First-principles data

YVO4 (I41/amd) was studied in r2SCAN, where its calculated direct gap Eg^dir equals 3.34 eV. In the lab, it shows an optical gap of 3.78 eV (at an unstated temperature, by optical absorption, on a single crystal). Within r2SCAN, the (01-12) Co2Al3 surface (P-3m1) is found to have a surface energy γ of 2.00 J m⁻². CuBC4N4 (P-43m) was studied in r2SCAN+rVV10, where its ρ_calc equals 1.91 g/cc, its energy relative to the most stable decomposition products equals 516 meV/atom and its atomization energy per atom equals 5.82 eV per atom. In the lab, it shows a density of 1.94 g/cm³ (experimental density, not X-ray). Within a fit to the RPA's screening (on r2SCAN's bands), phoenicochroite (Pb2CrO5) is found to have a screening wave vector of 1.28 Å⁻¹. Within Boltzmann equation in r2SCAN, Cu2ZrSe2S (C2/m) is found to have a r2SCAN BTE coherent share of κ_lat at 300 K of 9.58 %, a ratio of maximum to minimum directional lattice thermal conductivity at 300 K from the Boltzmann transport equation with the r2SCAN functional of 2.09, a worst-direction phonon thermal conductivity kph at 300 K (Boltzmann transport, r2SCAN) of 0.99 W/(m K), a mean relative phonon linewidth at 300 K (BTE, r2SCAN) of 5.19 % and an orientationally averaged κ_lat at 300 K from r2SCAN of 1.61 W/(m K). Within r2SCAN, Ti8O13 (C2/m) is found to have a modulus of rigidity of 81 GPa and a Young modulus of 213 GPa. Ti2Ta3Mo4 (P-3m1) was studied in r2SCAN, where its formation energy per atom equals -0.12 eV per atom. Within r2SCAN, RbC6 (P63/mmc) is found to have a ρ_calc of 2.90 g/cc, an energy relative to the most stable decomposition products of 10 meV/atom, an atomization energy per atom of 6.68 eV per atom and a D(EF) of 0.23 per eV per atom. Within r2SCAN, Y4RuCd (F-43m) is found to have a ρ_calc of 5.98 g/cc, an energy relative to the most stable decomposition products of 1 meV/atom, an atomization energy per atom of 4.30 eV per atom and a D(EF) of 0.85 per eV per atom. Within r2SCAN, Ti3In2 (P4/m) is found to have a volume of 18.9 Å^3/atom. Within HSE06, cubic perovskite AgMgF3 (Pm-3m) (remark: with a line 97% as strong at 500 cm⁻¹) is found to have a strongest IR-active phonon frequency from the HSE06 hybrid functional of 273 1/cm. beta-Ta2N was studied in r2SCAN, where its Drude plasma frequency calculated with r2SCAN equals 4.02 eV, its r2SCAN resistivity of a square wire of width 8 nm at 300 K equals 27.8 μΩ-cm, its phonon-limited resistivity at 77 K from the Ziman formula (r2SCAN) equals 4.88 μΩ-cm, its Drude mean free time of electrons at 300 K from the r2SCAN functional equals 10.3 fs, its phonon-limited temperature coefficient of resistivity α (r2SCAN, 300 K) equals 0.369 % per K and its resistivity anisotropy ρ_max/ρ_min equals 2.18. Mg2HgZnSe4 (I-42m) (temperature: 300, mass of: Zn, mass: 112.4) was studied in Boltzmann equation in r2SCAN+rVV10, with Zn's mass set to 112.4, where its relative coherence contribution to the lattice thermal conductivity at 300 K (BTE, r2SCAN, one element's mass changed) equals 4.30 %, its four-phonon scattering fraction for heat-carrying modes at 300 K from the Boltzmann transport equation with r2SCAN and an altered atomic mass for one element equals 23.7 %, its phonon MFP at 50% κL accumulation at 300 K from the r2SCAN BTE with the atomic mass of one element modified equals 41.2 nm, its lattice thermal conductivity along the a axis at 300 K from the Boltzmann transport equation in r2SCAN with the atomic mass of one element changed equals 2.58 W/(m K), its κL along b at 300 K (r2SCAN, phonon BTE, modified mass for one element) equals 2.58 W/(m K) and its c-axis lattice thermal conductivity at 300 K from the Boltzmann transport equation in r2SCAN with the atomic mass of one element altered equals 1.75 W/(m K). the (331) TcNi7 surface (Fm-3m) was studied in r2SCAN, where its surface energy γ equals 2.43 J m⁻². PdAg2S (Cmcm) was studied in r2SCAN, where its ρ_calc equals 8.44 g/cc, its energy relative to the most stable decomposition products equals 40 meV/atom, its atomization energy per atom equals 3.38 eV per atom and its D(EF) equals 0.10 per eV per atom. sulvanite Cu3NbSe4 was studied in HSE06 with spin-orbit coupling, where its single-axis share of the spin texture at the conduction band minimum in HSE06 equals 50 %, its HSE06 spin splitting at the conduction band minimum equals 0.000 meV, its Eg (HSE06+SOC) equals 2.16 eV, its HSE06 spin-splitting energy ΔE at the VBM equals 0.000 meV, its ΔSO (HSE06+SOC) equals 0.108 eV and its CBM k-linear spin-splitting strength (HSE06+SOC) equals 0.09 eV Å. Measurements on it find a band gap of 2.14 eV (powder, optical absorption). KZnScTe3 (Cmcm) was studied in r2SCAN+rVV10, where its modulus of rigidity equals 15 GPa and its Young modulus equals 38 GPa. Within HSE06, BaBi2O4 (C2/m) is found to have a smallest vertical energy difference, up to 5 eV, between the electron band and the next band near the conduction band edge in HSE06 of 0.43 eV and a HSE06 electron effective mass averaged in the layer plane of 0.346 mₑ. Within r2SCAN, UCo2Ge2 (I4/mmm) is found to have a net magnetization of 0.06 μB per atom. Within r2SCAN, Hf2GeSi (Amm2) is found to have a second-largest principal plasma energy ħω_p as a fraction of the largest of 0.89, a solar-weighted absorptance of a planar surface of 45 %, a visible light transmission (VLT) at 10 nm film thickness of 25 %, a localized surface plasmon resonance quality factor −ε1/ε2 at 633 nm of 0.00, a power reflection coefficient at 633 nm of 50 % and a reflectance difference between polarizations at 633 nm of 4 points. the (10-10) La4MnOS6 surface (P63mc) was studied in r2SCAN, where its ionization potential equals 5.54 eV. Zn3Al2Se6 (C2) (bands: hse06, direction: fastest, kelvin: 300, field: 100, length: 50) was studied in ensemble Monte Carlo (on r2SCAN's valleys corrected by HSE06), where its mean electron velocity over the first 50 nm of travel (E = 100 kV/cm) equals 2.65 10⁷ cm/s and its Monte Carlo electron mobility along the field equals 600 cm² V⁻¹ s⁻¹. Within Boltzmann equation in r2SCAN+U, perovskite Mn2CrSbO6 is found to have a relative contribution of phonon coherences to the lattice thermal conductivity at 300 K (BTE, r2SCAN+U) of 13.20 % and a r2SCAN+U BTE mode-averaged phonon linewidth normalized by frequency at 300 K of 2.82 %. GaSn2Bi (I-42d) was studied in r2SCAN, where its compression modulus equals 42 GPa. SrGeTeO6 (P312) was studied in HSE06, where its net magnetization equals 0.00 μB per atom. Within HSE06, β-Mg2P2O7 (C2/m) is found to have a hole Fermi surface complexity factor (HSE06) of 1.3, a smallest eigenvalue of the HSE06 hole effective mass tensor of 1.60 mₑ, a HSE06-calculated hole mass mh along the highest-mass direction of 10.36 mₑ, a min[E_VB1(k) − E_VB2(k)] for the top two valence bands near the VBM (HSE06) of 0.22 eV, an assured Nv*K* for holes (HSE06) of 1.3 and an assured DOS mass md* for holes from HSE06 of 2.60 mₑ. Within r2SCAN+rVV10, AlGeTe3 (P-31m) is found to have a formation energy per atom of -0.29 eV per atom. CaAu2O4 (I41/a) (start: r²SCAN) was studied in G₀W₀@r2SCAN, where its minimum direct band gap Eg (G0W0 on r2SCAN) equals 3.43 eV and its energy difference between the lowest direct and fundamental quasiparticle gaps (G₀W₀, r²SCAN starting point) equals 0.03 eV. Within r2SCAN+rVV10, the (001) As2SO6 surface (P21212) is found to have a surface energy γ of 0.19 J m⁻². SnS2 (Fd-3m) was studied in r2SCAN, where its ρ_calc equals 4.27 g/cc, its energy relative to the most stable decomposition products equals -79 meV/atom and its atomization energy per atom equals 3.54 eV per atom. As measured, SnS2 (P-3m1) has a cohesive energy of 3.49 eV per atom (heats of formation). As measured, SnS2 (berndtite (beta), P-3m1) has a density of 4.46 g/cm³. ScFe6Ga6 (Immm) was studied in r2SCAN, where its largest local moment equals 2.43 μB, its magnetization equals 0.84 T, its abs((N_↑ − N_↓)/(N_↑ + N_↓)) at EF equals 53 % and its energetic preference for ferromagnetism over the lowest-lying alternative ordering equals 7 meV per magnetic atom. Within HSE06, Ba2Ge2Te5 (Pna21) is found to have a calculated band-gap energy of 1.41 eV.